{"formula": "FeO4", "sg": "C2/c", "xc": "r²SCAN+rVV10", "mean atomic volume [Å³ per atom]": 12.3}
{"formula": "Ni4SiGe3", "sg": "Pm", "xc": "DFT (LDA)", "mean atomic volume [Å³ per atom]": 12.5}
{"formula": "orthorhombic Cr₃WO₈", "sg": "#65", "xc": "MACE-MPA-0 (machine-learned potential)", "mean atomic volume [Å³ per atom]": 10.8}
{"formula": "tetragonal GaIn₃Te₄", "sg": "#97", "xc": "PET-MAD-S 1.6 (machine-learned potential)", "mean atomic volume [Å³ per atom]": 32.1}
{"formula": "rhombohedral Ti₃Zr₂Ba₂O₁₂", "sg": "#148", "case": "uniaxial [112̄0] strain of +3%", "xc": "DFT-PBEsol", "mean atomic volume [Å³ per atom]": 12.7}
{"formula": "cubic In₄SbAs₃", "sg": "#215", "case": "ε_biax = +1% in the (001) plane", "xc": "MACE-MPA-0 (machine-learned potential)", "mean atomic volume [Å³ per atom]": 31.5}
{"formula": "monoclinic Mo₂WN₃", "sg": "#12", "case": "C2/m atomic arrangement with 50% mixed pairs", "xc": "DFT-PBEsol", "mean atomic volume [Å³ per atom]": 9.9}
{"formula": "orthorhombic TiGeO₄", "sg": "#47", "case": "uniaxial [100] strain of +2%", "xc": "DFT-PBE", "mean atomic volume [Å³ per atom]": 10.3}
{"formula": "rock-salt ZrN", "sg": "Fm-3m", "case": "+3% biaxial strain in the (001) plane", "experimental value": "unstrained ZrN (Fm-3m): volume = 11.99 Å³/atom (diffraction)", "xc": "MACE-MPA-0 (machine-learned potential)", "mean atomic volume [Å³ per atom]": 12.8}
{"formula": "cubic Laves phase Pt₂Ca", "xc": "DFT-PBEsol", "mean atomic volume [Å³ per atom]": 18.3}
{"formula": "trigonal VMnAsP", "sg": "#156", "case": "at a pressure of 4.5 GPa", "xc": "DFT-PBEsol", "mean atomic volume [Å³ per atom]": 13.1}
{"formula": "wurtzite gallium mononitride", "case": "ε_biax = +2.4% in the (0001) plane", "experimental value": "unstrained GaN (P63mc): volume = 11.52 Å³/atom (diffraction)", "xc": "Stillinger-Weber (force field)", "mean atomic volume [Å³ per atom]": 11.8}
{"formula": "elemental silicon-XII", "case": "uniaxial [0001] strain of -1%", "experimental value": "unstrained Si (Fd-3m): volume = 20.02 Å³/atom (diffraction)", "xc": "DFT-PBE", "mean atomic volume [Å³ per atom]": 18.2}
{"formula": "B20 manganese silicide", "sg": "#198", "experimental value": "volume = 11.84 Å³/atom (diffraction)", "xc": "DFT-PBE", "mean atomic volume [Å³ per atom]": 11.6}
{"formula": "cubic yttrium oxide fluoride", "sg": "#216", "experimental value": "YOF (R-3m): volume = 13.10 Å³/atom (diffraction)", "xc": "DFT-PBEsol", "mean atomic volume [Å³ per atom]": 12.6}
{"formula": "Nb3Ir", "sg": "Pm-3n", "experimental value": "volume = 16.89 Å³/atom (diffraction)", "xc": "DFT-PBE", "mean atomic volume [Å³ per atom]": 17.2}